- ordered Mg$_{0.25}$Cd$_{0.75}$O [Pmmm, #47]: PBEsol+SOC density of states within about 0.2 eV of the Fermi level 0.089 states/eV per atom
- Mo$_{2}$WTaC$_{4}$ [P3m1, #156]: AM05 density of states within about 0.2 eV of the Fermi level 0.345 states/eV per atom
- Ga$_{2}$AgGe [P4/mmm, #123], fixed MgGa$_{2}$Ge cell: PBEsol density of states within about 0.2 eV of the Fermi level 0.361 states/eV per atom, Drude plasma energy (mean over directions) 9.154 eV, Drude plasma energy (in the basal plane) 9.018 eV, Drude plasma energy (along c) 9.422 eV, resistivity times mean free path, ρλ (mean over directions) 8.078 10⁻¹⁶ Ω m², resistivity times mean free path, ρλ (in the basal plane) 8.359 10⁻¹⁶ Ω m²
- Ti2TaRh [P4/mmm]: WC density of states within about 0.2 eV of the Fermi level 0.951 states/eV per atom, mean Fermi velocity 3.355 10⁵ m/s
- AlCu$_{2}$Mn Heusler alloy: LDA density of states within about 0.2 eV of the Fermi level 0.380 states/eV per atom, mean Fermi velocity 6.636 10⁵ m/s, spin polarisation near the Fermi level -8.25 %, largest spin moment on one atom 3.123 μB [measured: ordered moment = 3.7 μB (for Mn, 77 K, neutron diffraction)]
- L12 Pt$_{3}$Mn [Pm$\bar{3}$m, #221]: PBEsol density of states within about 0.2 eV of the Fermi level 0.820 states/eV per atom, mean Fermi velocity 4.039 10⁵ m/s, spin polarisation near the Fermi level 30.12 %, largest spin moment on one atom 3.768 μB [measured: ordered moment = 3.64 μB (Cu3Au type, for Mn)]
- TiCo2In [Fm-3m]: WC density of states within about 0.2 eV of the Fermi level 0.431 states/eV per atom, mean Fermi velocity 3.635 10⁵ m/s, spin polarisation near the Fermi level 69.81 %, largest spin moment on one atom 0.713 μB
- SnIrSe$_{4}$ [C2/m, #12], +0.8% isotropic strain within the (100) plane: r2SCAN+D3(BJ) density of states within about 0.2 eV of the Fermi level 0.626 states/eV per atom, energy relative to the unstrained cell 1.401 meV/atom, mean in-plane stress, positive in tension 1.247 GPa
- Pd4Se [P-421c], -1% biaxial strain in the (001) plane: SCAN+rVV10 density of states within about 0.2 eV of the Fermi level 0.431 states/eV per atom, energy relative to the unstrained cell 1.299 meV/atom, mean in-plane stress, positive in tension -1.390 GPa
- BiPbPtO$_{6}$ [P312, #149], biaxially strained by +2.4% in the (0001) plane, cell otherwise fixed: r2SCAN density of states within about 0.2 eV of the Fermi level 0.376 states/eV per atom, energy relative to the unstrained cell 15.24 meV/atom, mean in-plane stress, positive in tension 6.864 GPa
- TiZr2V [F-43m]: r2SCAN (remark: doubtful) density of states within about 0.2 eV of the Fermi level 0.779 states/eV per atom, mean Fermi velocity 3.276 10⁵ m/s, spin polarisation near the Fermi level -43.27 %, largest spin moment on one atom 2.717 μB, Drude plasma energy (mean over directions) 3.584 eV, resistivity times mean free path, ρλ (mean over directions) 15.14 10⁻¹⁶ Ω m²
- Si$_{7}$C [Cm, #8]: GFN1-xTB (tight binding) density of states within about 0.2 eV of the Fermi level 0.112 states/eV per atom
- iridium(IV) sulfide (IrS$_{2}$) [P4$_{2}$/mnm, #136]: rev-vdW-DF2 density of states within about 0.2 eV of the Fermi level 0.933 states/eV per atom
- Sn$_{6}$SiC [P3m1, #156]: PBEsol density of states within about 0.2 eV of the Fermi level 0.316 states/eV per atom
- TiGe [P2$_{1}$3, #198]: BEEF-vdW density of states within about 0.2 eV of the Fermi level 1.015 states/eV per atom
- Cu3Au-type Ir$_{3}$Nb, +1.5% isotropic strain within the (001) plane: SCAN density of states within about 0.2 eV of the Fermi level 0.343 states/eV per atom, mean Fermi velocity 6.472 10⁵ m/s, energy relative to the unstrained cell 13.05 meV/atom, mean in-plane stress, positive in tension 9.491 GPa